According to r2SCAN+rVV10, Li2Sc2Sb2O (I4/mmm, no. 139) has a magnetic moment per atom of 0.0 μB/atom.

According to HSE06, CuBS2 (I-42d) has a calculated E_g of 2.8 eV. As measured, CuBS2 (I-42d) has an optical gap of 3.61 eV (at an unstated temperature, by diffuse reflectance, on a powder).

According to r2SCAN, Cs2RhH5 (P4/mmm, no. 123) has a V/N of 20 Å³/atom.

At the r2SCAN level, Heusler LiPd2Ga (Fm-3m) shows a V/N of 14 Å³/atom.

According to HSE06, potassium tetraiodopalladate(II) (P4/mmm, no. 123) has a calculated E_g of 1.7 eV.

According to r2SCAN, rubidium hexafluoroarsenate(V) (R-3, no. 148) (remark: without LO-TO splitting) has a highest-frequency Γ mode without LO–TO splitting of 663 1/cm.

According to r2SCAN+rVV10, Cs4ZnGe3Cl12 (Cm) has a V/N of 30 Å³/atom.

According to the Bethe-Salpeter equation (on r2SCAN's bands, from G0W0's gap), CsP4N7 (Pnma) has a calculated energy of the lowest optically active exciton (with E_g from G0W0) of 5.71 eV.

At the r2SCAN level, LuCuS2 (P3m1) shows a V/N of 19 Å³/atom. Experimentally, LuCuS2 (Pnma) has a volume of 20.06 Å³/atom (diffraction).

At the r2SCAN+rVV10 level, Hg4O (Pmma, no. 51) shows a plasma frequency anisotropy ω_p,mid/ω_p,max along the principal axes of 0.69.

At the r2SCAN level, LuBi(BO3)2 (R-3, no. 148) (remark: without LO-TO splitting) shows a highest-frequency Γ mode without LO–TO splitting of 1244 1/cm.

At the a learned potential, harmonic, on a structure that the potential relaxed and DFT didn't level, KRuHgAs (P4/nmm, no. 129) shows a frequency of the softest zone-centre optic mode with a machine-learning interatomic potential (negative when imaginary) of -13 1/cm, a maximum phonon frequency at Γ from a machine-learned interatomic potential (no NAC) of 272 1/cm, a lowest vibrational wavenumber among modes that double the unit cell (machine-learned force field, negative when imaginary) of -13 1/cm, an imaginary soft-mode frequency from an ML potential (most negative value, 0 if none) of -13 1/cm and a phonon ω_max (MLIP) of 280 1/cm.